Simulation summary

Crystal & Symmetry & Functional & Remark & Calculated bandgap energy [eV] & measured \\
\hline
CoGeSb & P2_1/c, #14 & DFT-r2SCAN & - & 0.0 & - \\
hexagonal diamond silicon & - & DFT-r2SCAN & - & 0.6 & band gap = 1.2 eV (4-layer polytype, optical transmission) \\
HgBe2Se3 (mercury beryllium selenide) & Cc, #9 & r2SCAN+rVV10 & - & 2.0 & - \\
Ag3S4O16 & P-1, #2 & DFT-r2SCAN & - & 0.6 & - \\
HgCd4TeSe4 & I-4 & DFT-HSE06 & - & 1.1 & - \\
SrBiCuS3 (strontium bismuth copper sulfide) & Cmcm, #63 & DFT-HSE06 & - & 2.4 & - \\
Sm3ReO8 (samarium rhenium oxide) & P2_1/c, #14 & DFT-r2SCAN & 4f levels left out & 2.1 & - \\
Na2Sn3O7 (sodium tin oxide) & P-1, #2 & DFT-HSE06 & - & 3.9 & - \\
WRuSn6Bi4Y4O28 & P1, #1 & r2SCANh & - & 1.3 & - \\
GdLiSi2N4 & I-4, #82 & DFT-HSE06 & - & 5.1 & - \\
intermetallic Ti4MoCo3 & P4/mmm, #123 & DFT-r2SCAN & - & 0.0 & - \\
KTaSe2 & P63/mmc & DD-r2SCANH with spin-orbit coupling & - & 1.2 & - \\